A neutral missing Ga atom (site 6 of 6) in Ga$_6$N$_5$As [P3m1, no. 156] (36-atom cell, chemical potentials of the pure elements) was studied in vdW-DF-C09 (remark: doubtful: it includes the strain energy of another functional's geometry), where its E$_f$ equals -2.2 eV.
An isolated sheet of Ga$_6$Se$_3$TeS$_2$ was studied in DFT (PBEsol), where its E$_{form}$ equals -0.5 eV/atom.
Ag2Au3In5 [Pm] was studied in DFT (PBEsol), where its density of electronic states g(E) within roughly 0.4 eV on either side of the Fermi level equals 0.332 states/eV per atom.
In the lab, undoped AgCl (rock-salt, Fm-3m) shows a band gap of 3.2 eV (300 K, indirect). Within HSE06@PBE, a substitutional Br impurity at the Cl site in rock-salt silver chloride (1/16 substitution) is found to have a theoretical largest E$_g$ near the Fermi energy of 2.267 eV and a theoretical occupied-unoccupied gap of 2.267 eV.
Neutral S on the Se site in Ga$_4$Te$_2$SeS [P3m1, no. 156] (32-atom cell, chemical potentials of the pure elements) was studied in PBE+D3(BJ) (remark: doubtful), where its E$_f$ equals -0.2 eV.
A (110) slab of ordered W$_{0.5}$Mo$_{0.5}$Si$_2$ [Cmme, no. 67] (film thickness 7.9 Å) was studied in rSCAN (remark: doubtful: it includes the strain energy of another functional's geometry), where its specific surface energy equals 2.5 J/m2.
A sheet of BiTaSe4 [Cm] (2 layers) was studied in PBE+D3(BJ), where its density of electronic states g(E) within roughly 0.2 eV on either side of the Fermi level equals 0.265 states/eV per atom.
Within DFT-LDA, an isolated sheet of SnTiSe$_4$ [C2/m, no. 12] (N = 2 layers) is found to have a density of electronic states g(E) within roughly 0.2 eV on either side of the Fermi level of 0.221 states/eV per atom.
A (100) slab of Ti$_2$LaKO$_6$ [I-42m, no. 121] (film thickness 10.9 Å) was studied in PBE0, where its theoretical band gap equals 4.7 eV.
Within DFT (r2SCAN), LuAlO3 [R3c] is found to have a theoretical largest E$_g$ near the Fermi energy of 6.199 eV and a theoretical occupied-unoccupied gap of 6.199 eV.
Within PET-MAD-S 1.6 (machine-learned potential), a substitutional Se impurity at the As site (next to 3 Al and 1 Ga) in Al$_2$Ga$_3$P$_3$As$_2$ [Cm, no. 8] (1/6 substitution) is found to have a substitution energy of -0.4 eV.
Within vdW-DF-C09, a (10-11) slab of SnIn$_3$Au$_2$ [R-3m, no. 166] (film thickness 12.0 Å) is found to have an electron work function of 4.1 eV.
Within r²SCAN+D3(BJ), an isolated sheet of magnesium alanate [P-3m1, no. 164] (number of layers: 1) is found to have a VBM depth below vacuum of 8.2 eV.
Within MACE-MPA-0 (machine-learned potential), SnPb$_3$Te$_4$ [P4/mmm, no. 123] is found to have a volume of 35 Å³ per atom.
Within DFT-LDA, a neutral missing Al atom (next to 1 As and 3 P) in ordered AlP$_{0.5}$As$_{0.5}$ [R3m, no. 160] (28-atom cell, chemical potentials of the pure elements) (remark: doubtful: it includes the strain energy of another functional's geometry) is found to have an E$_f$ of 5.2 eV.
A (100) slab of NbTiSi$_2$ [Immm, no. 71] (film thickness 7.2 Å) was studied in DFT (PBEsol) (remark: doubtful: it includes the strain energy of another functional's geometry), where its specific surface energy equals 2.2 J/m2.
In the lab, Mg0.25Zn0.75O (alloy, wurtzite, P63mc) shows a band gap of 3.8 eV (film, 300 K, optical absorption). A (11-20) slab of ordered Mg$_{0.25}$Zn$_{0.75}$O [P3m1, no. 156] (film thickness 4.8 Å) was studied in HSE06@PBE, where its theoretical band gap equals 3.7 eV.
Within PET-MAD-S 1.6 (machine-learned potential), a neutral missing N atom in rock-salt scandium nitride [Fm-3m, no. 225] (32-atom simulation cell, N-rich chemical potentials) is found to have an E$_f$ of 4.5 eV.
A neutral As-on-Ga antisite in In2GaSbAs2 [P3m1] (24-atom cell, from the pure elements) was studied in DFT (PBE) (remark: doubtful), where its E$_f$ equals 1.3 eV.
Within DFT-LDA, Mo$_3$WTeS$_4$Se$_3$ [Pm, no. 6] (remark: doubtful: it includes the strain energy of another functional's geometry) is found to have an energy of mixing ΔE$_{mix}$ (reference states: WMo$_3$S$_5$Se$_3$ and WMo$_3$Te$_5$Se$_3$, both in space group Pm) of -0.377 meV per atom.
Within MACE-MPA-0 (machine-learned potential), a (001) slab of CrB-type calcium monosilicide (film thickness 5.8 Å) is found to have a specific surface energy of 0.8 J/m2.
When SiO2 (quartz, P3121) is measured, the mean surface energy is 0.78 J/m² (powder). Within DFT (r2SCAN), a (0001) slab of low quartz (silica) (film thickness 9.2 Å) (remark: doubtful: it includes the strain energy of another functional's geometry) is found to have a specific surface energy of 2.5 J/m2.
Within SevenNet-0 (machine-learned potential), a neutral missing vanadium atom in PtVSi [F-43m, no. 216] (24-atom cell, chemical potentials of the pure elements) is found to have an E$_f$ of 0.6 eV.
Within r²SCAN+D3(BJ), an isolated sheet of monoclinic arsenic triselenide (N = 3 layers) is found to have a VBM depth below vacuum of 5.6 eV.